| Crystal | Space group | Case | Functional | Remark | Result | experiment |
|---|---|---|---|---|---|---|
| (10-14) rhombohedral ThRaN$_2$ surface | No. 166 | - | r²SCAN | - | ionisation energy 2.2 eV | - |
| oxygen defect in Al$_{40}$Ga$_5$In$_2$B$_1$N$_{48}$ | - | - | HSE (32% exact exchange) | - | energy relative to the unstrained binaries 71 meV per cation | - |
| tetragonal Ru$_4$CaLiAs$_4$ | No. 99 | - | r²SCAN | - | net magnetic moment μ 0.0 Bohr magnetons per atom | - |
| Mg MOF-74 with Cd on 1 of six sites and F on its rings | - | - | Our DFT code (rVV10) | - | binding energy of PH$_3$ 80.9 kJ/mol; binding energy of CO$_2$ 51.2 kJ/mol; PLD 10 Å | - |
| CaAc3H11 | R3m | - | r²SCAN | - | mass density 6.20 g/cc; formation energy with respect to competing phases 18 meV/atom; E$_{coh}$ per atom 3.21 eV/atom | - |
| BaSn2H | P3m1 | (11-20) surface | r2SCAN+rVV10 | - | work function 3.5 eV | - |
| calcite-type scandium borate | - | - | DD-r2SCANH | - | computed energy band gap 7.8 eV | - |
| K4PbF6 | R-3c | compare: mixture | RPBE | - | RPBE band gap 4.72 eV | - |
| orthorhombic Cu$_4$La$_3$Ge$_4$ | No. 71 | - | r²SCAN | - | ΔH$_f$ -0.6 eV/atom | - |
| trigonal titanium diselenide | No. 164 | - | PBE | - | net magnetic moment μ 0.0 Bohr magnetons per atom | - |
| orthorhombic AlYCaBaPo$_5$ | No. 36 | H interstitial defect | the study of a defect (r2SCAN, against HSE06's band edges) | - | mid-gap defect formation energy in the most favourable chemical-potential limit 1.50 eV | - |
| tetragonal Cd$_2$SCl$_2$ | No. 122 | - | r²SCAN | - | ΔH$_f$ -1.1 eV/atom | - |
| ScGaO3 | P63cm | - | r²SCAN | - | total (electronic + ionic) dielectric constant 15 | - |
| 10^18.15 cm⁻³ Cd-doped GaSb from growth at 700 °C and anion share 0.45 | - | - | VASP (PBEsol with hybrid band edges) | - | common logarithm of the number of holes per cubic centimeter 18.65; base-10 logarithm of the compensating charge per cubic centimeter 15.53; solute supersaturation Δμ -0.541 eV | - |
| K3Sb | P63/mmc | - | r2SCAN+rVV10 | - | mass density 2.36 g/cc; formation energy with respect to competing phases -67 meV/atom; E$_{coh}$ per atom 1.94 eV/atom | density 2.35 g/cm³ (Na3As type) |
| ThBa₂C₆ | C2/c, No. 15 | compare: mixture | PBEsol against the same mixture | - | ΔE vs. competing-phase mixture (PBEsol) 180 meV/atom | - |
| BaAlSi | P63/mmc | (10-11) surface | PBE | - | work function 3.1 eV | - |
| tetragonal HfSiS | No. 129 | - | r2SCAN+rVV10 | - | ΔH$_f$ -1.3 eV/atom | - |
| Cu$_3$Pt/Co(0001) (ε = −0.2%, T = 190 °C) | - | - | VASP (RPBE) | - | minimum energy change for swapping with a second-layer atom 0.74 eV; adsorbate–substrate stretch frequency of on-top CO 470 cm⁻¹; ν(C–O) of atop CO 2065 cm⁻¹ | - |
| double perovskite ErBa$_2$SbO$_6$ | - | - | HSE06 | 4f levels left out | computed minimum direct band gap 5.81 eV | - |
| trigonal OsRe$_4$TiN$_2$ | No. 156 | - | PBEsol | - | net magnetic moment μ 0.0 Bohr magnetons per atom | - |
| cubic YHS | No. 198 | - | r2SCAN+D4 | - | computed energy band gap 3.3 eV | - |
| mixed CN/N-terminated Si(111) (CN:N = 2:1) | - | - | Our DFT code (r2SCAN) | - | E$_{vac}$ − E$_{VBM}$ 8.26 eV; χ 7.50 eV | - |
| cubic Rh$_3$Th | No. 221 | - | PBE | - | ΔH$_f$ -0.7 eV/atom | formation enthalpy -241 kJ/mol (high-temperature direct synthesis calorimetry) |
| rock-salt cesium iodide | - | - | r2SCAN+rVV10 | - | atomic volume 57 Å³ per atom | CsI (Pm-3m): volume 47.62 Å³/atom (diffraction) |
| rock-salt SrS | Fm-3m | - | r²SCAN | - | mass density 3.60 g/cc; E$_{coh}$ per atom 4.84 eV/atom | density 3.7 g/cm³ (NaCl type), cohesive energy 213.7 kcal/mol (rock salt) |
| 4H-SiC, doped with 10^20.7 cm⁻³ Al and 10^19.8 cm⁻³ Ge, grown at 2075 °C with anion share 0.9 | - | - | VASP (PBEsol with hybrid band edges) | - | common logarithm of the number of holes per cubic centimeter 18.30; log10 of the solubility limit in cm⁻³ 20.19; solute supersaturation Δμ 0.383 eV | - |
| Ba3AlP3 | Cmce | - | HSE06 | - | computed energy band gap 1.3 eV | - |
| hexagonal Pd$_3$Ca | No. 194 | - | r²SCAN | - | ΔH$_f$ -0.5 eV/atom | - |
| famatinite Cu$_3$SbS$_4$ | - | - | r2SCAN+rVV10 | - | computed energy band gap 0.0 eV | band gap 0.74 eV (famatinite, 298 K) |
| YAu | Cmcm | no spin | r2SCAN+rVV10 | - | mass density 10.12 g/cc; E$_{coh}$ per atom 5.02 eV/atom; electronic DOS g(E$_F$) 0.707 per eV per atom | - |
| tetragonal Rh$_2$MgGe | No. 139 | - | r²SCAN | - | mass density 9.05 g/cc; formation energy with respect to competing phases 10 meV/atom; E$_{coh}$ per atom 4.75 eV/atom; electronic DOS g(E$_F$) 0.34 per eV per atom | - |